Simulation summary

Task: estimate the r2SCAN result for CrGe4 (Im-3m, no. 229).
Answer: mass per unit volume 6.173 g/cm³, nearest-neighbor distance averaged over all atoms 2.464 Å, lattice constant a 5.691 Å and ⟨d⟩ from the Ge site to its 2 NNs 2.464 Å

Task: estimate the r2SCAN0 result for AlB3Sb2As2 (Cm) (remark: doubtful).
Answer: calculated smallest direct gap 1.310 eV

Task: estimate the r2SCAN result for IrCuSrGe2 (I-4m2, no. 119).
Answer: average DOS within approximately ±0.2 eV of the Fermi level 0.479 states/eV per atom, Drude plasma energy ħω_p averaged over directions 4.966 eV, Drude plasma frequency for light polarized in the basal plane 5.060 eV, bare c-axis plasma frequency ω_p,c 4.773 eV, (ρλ)_avg over directions 13.26 10⁻¹⁶ Ω m² and basal-plane resistivity scaling figure of merit (ρ_0λ) 12.40 10⁻¹⁶ Ω m²

Task: estimate the PBEsol result for BaNaAs (F-43m, no. 216) (remark: doubtful).
Answer: low-frequency dielectric constant 11.2

Task: estimate the SevenNet-0 (machine-learned potential) result for GeTiN2O (I4mm, no. 107).
Answer: lowest zone-center optical phonon frequency (negative if imaginary) 167.2 1/cm

Q: What does HSE06 give for chalcopyrite AgGaSe2 (I-42d)?
A: The formation energy per atom is -0.58 eV/atom.
Measurements on it find a formation enthalpy of -239.4 kJ/mol (298 K, EMF).

Task: estimate the mBEEF result for kusachiite (CuBi2O4) (remark: not the ground state).
Answer: maximum local spin moment 0.619 μ_B
Experiment gives CuBi2O4 (P4/ncc) an ordered moment of 0.93 μB (for Cu, 1.5 K, neutron powder diffraction).

Q: What does PET-OMat-S (machine-learned potential) give for PbCdAg2Te4 (I-42m, no. 121)?
A: The bulk modulus is 35 GPa.